Computed values

akimotoite (MgSiO3) (R-3) by PBEsol → shear modulus 124 GPa, Young modulus 308 GPa; vs experiment: shear modulus 132 GPa (single crystal, Brillouin spectroscopy at room conditions); MgSiO3 (phase not stated): Young's modulus 90 GPa (ceramic)